First-principles data

compound & space group & case & experimental value & theory & volume per atom [Å^3/atom] \\
\hline
ordered Sc$_{0.75}$Al$_{0.25}$N & Cmmm, orthorhombic & - & - & LDA & 10.2 \\
Mg$_{2}$SnSiN$_{4}$ & I$\bar{4}$2m, tetragonal & - & - & PET-OMat-S (machine-learned potential) & 12.4 \\
CsSnFBr$_{2}$ & P2$_{1}$/m, monoclinic & at 1.5 GPa & - & r²SCAN+SOC & 29.5 \\
PtCoO$_{2}$ & R$\bar{3}$m, rhombohedral & - & - & PET-MAD-S 1.6 (machine-learned potential) & 10.2 \\
CsK$_{2}$TlCl$_{4}$ & P2/m, monoclinic & - & - & r²SCAN+SOC & 34.4 \\
ordered Sr$_{0.2}$Ca$_{0.8}$O & C2/m, monoclinic & biaxially strained by +1.6% in the (001) plane & - & GGA-PBEsol & 14.5 \\
LiZrAsO$_{5}$ & C2/c, monoclinic & - & - & r²SCAN & 13.4 \\
Zr$_{3}$S$_{2}$Se$_{4}$ & R3, rhombohedral & [0001] axis strained uniaxially by -2% & - & HSE06+D3 & 24.6 \\
3R-LaCuO$_{2}$ & - & [11$\bar{2}$0] axis strained uniaxially by +2% & unstrained LaCuO2 (R-3m): volume 18.10 Å³/atom (diffraction) & r²SCAN & 18.2 \\
PdGa3 & Cmcm & - & - & r²SCAN & 17.2 \\
CaYZn$_{4}$ & F$\bar{4}$3m, cubic & - & - & N12 & 19.1 \\
ordered Mg$_{0.75}$Cd$_{0.25}$O & P4/nmm, tetragonal & - & - & r²SCAN & 10.5 \\